First-principles data

[r²SCAN+rVV10] Sr3(SH)4S (P-3m1): volume = 22.7 Å3/atom
[r²SCAN+rVV10] PdC4N2H6Br2 (P21/c, no. 14): volume = 14.3 Å3/atom; vs experiment: volume = 14.79 Å³/atom (173 K, diffraction)
[r²SCAN+U] PtMn2Ba3O9 (R-3m, no. 166): volume = 13.5 Å3/atom
[DFT-r2SCAN] Pd8Au2S (P-1): volume = 15.7 Å3/atom
[DFT-r2SCAN] CdRb2H4 (Pnma, no. 62): volume = 20.4 Å3/atom
[DFT-r2SCAN] ZnCuRu2Sc4 (R-3m, no. 166): volume = 16.9 Å3/atom
[r²SCAN+U] ZrUBa2O6 (C2/m, no. 12): volume = 16.1 Å3/atom
[DFT-r2SCAN] Re3Li4O8 (R-3m, no. 166): volume = 10.0 Å3/atom